{"formula": "orthorhombic Al2NiSr", "sg": "Cmcm", "xc": "MACE-MPA-0 (machine-learned potential)", "volume [Å³/atom]": 20.9}
{"formula": "Hf2TiSe3Te3", "sg": "P3m1", "xc": "rev-vdW-DF2", "volume [Å³/atom]": 26.3}
{"formula": "IrSi2", "sg": "Fm-3m", "xc": "PBEsol", "volume [Å³/atom]": 15.2}
{"formula": "orthorhombic PbCa3H2", "sg": "Cmcm", "xc": "SevenNet-l3i5 (machine-learned potential)", "volume [Å³/atom]": 22.8, "experiment": "volume = 22.45 Å³/atom (296 K, diffraction)"}
{"formula": "tetragonal TaHf2Si2", "sg": "P4/mbm", "xc": "PBEsol", "volume [Å³/atom]": 16.8}
{"formula": "C4H2N2Te4", "sg": "P21/c", "case": "at 4.5 GPa", "xc": "r2SCAN+rVV10", "remark": "doubtful: it relaxed to a cell whose proportions differ from the given one's by over 8%", "volume [Å³/atom]": 15.3}
{"formula": "fluorite-type LaH2", "xc": "HSEsol", "volume [Å³/atom]": 14.7, "experiment": "volume = 15.09 Å³/atom (diffraction)"}
{"formula": "Cu2SiSe3", "sg": "Cm", "xc": "PET-OMAD-S (machine-learned potential)", "volume [Å³/atom]": 20.3}
{"formula": "Cu4ZnPb", "sg": "P-1", "xc": "r2SCAN", "volume [Å³/atom]": 14.8}
{"formula": "bcc Nb", "xc": "LDA+SOC", "volume [Å³/atom]": 17.2, "experiment": "volume = 17.98 Å³/atom (diffraction)"}
{"formula": "monoclinic Cd5SSeTe3", "sg": "Cm", "case": "+4.5% biaxial strain in the (001) plane", "xc": "PET-OMat-S (machine-learned potential)", "volume [Å³/atom]": 33.6}
{"formula": "orthorhombic WCrN2", "sg": "Pmm2", "case": "-1.6% biaxial strain in the (001) plane", "xc": "r2SCAN", "volume [Å³/atom]": 9.0}
{"formula": "tetragonal Pd2FeTi", "sg": "I4/mmm", "xc": "optB86b-vdW", "volume [Å³/atom]": 14.1}
{"formula": "monoclinic AlIn5P6", "sg": "Pm", "case": "+0.75% biaxial strain in the (010) plane", "xc": "HSE06", "volume [Å³/atom]": 25.0}
{"formula": "orthorhombic Al2PtCa", "sg": "Cmcm", "xc": "HSE06", "volume [Å³/atom]": 20.0}
{"formula": "hexagonal GaNiTa", "sg": "P-62m", "case": "+1% biaxial strain in the (0001) plane", "xc": "r2SCAN", "volume [Å³/atom]": 14.2}